First-principles data

| crystal | space group | functional | atomic volume [Å^3/atom] | measured |
|---|---|---|---|---|
| CaY2Cu3Si3 | P-6m2 | DFT (r2SCAN) | 19.2 | - |
| cubic Ac₂Ti₂O₇ | Fd3̄m, cubic | DFT (r2SCAN) | 13.7 | - |
| rhombohedral Rb₅TeCl₃ | R3m, rhombohedral | DFT (r2SCAN) | 38.6 | - |
| tetragonal KMg₂InCl₆ | P4/mmm, tetragonal | r2SCAN+rVV10 | 24.1 | - |
| rhombohedral Pr₃ZnPO₄ | R3̄m, rhombohedral | DFT (r2SCAN) | 17.0 | - |
| monoclinic CsPb₄LaF₁₂ | C2/m, monoclinic | DFT (r2SCAN) | 18.2 | - |
| orthorhombic BaPd₂Si | Pmmn, orthorhombic | DFT (PBEsol) | 22.2 | - |
| cubic barium polonide (BaPo) | Fm3̄m, cubic | r2SCAN+rVV10 | 45.6 | - |
| monoclinic SrCa₃CdF₁₀ | Cm, monoclinic | r2SCAN+rVV10 | 13.7 | - |
| BaLuInTe4 | Pnma | r2SCAN+rVV10 | 33.6 | - |
| monoclinic Zr₃I₂Cl | Cm, monoclinic | optB86b-vdW | 27.2 | - |
| tetragonal BaIrSi₃ | I4mm, tetragonal | DFT (PBE) | 19.5 | - |
| monoclinic potassium dichromate(VI) (K₂Cr₂O₇) | C2/c, monoclinic | r2SCAN+U | 16.1 | volume 16.30 Å³/atom (293 K, diffraction) |
| tetragonal CuGaI₄ | I4̄, tetragonal | r2SCAN+rVV10 | 35.2 | volume 35.91 Å³/atom (diffraction) |
| rhombohedral Re₄As₆Se₃ | R3m, rhombohedral | DFT (r2SCAN) | 19.4 | - |
| cubic SmMg₂Zr | Fm3̄m, cubic | DFT (r2SCAN) | 25.3 | - |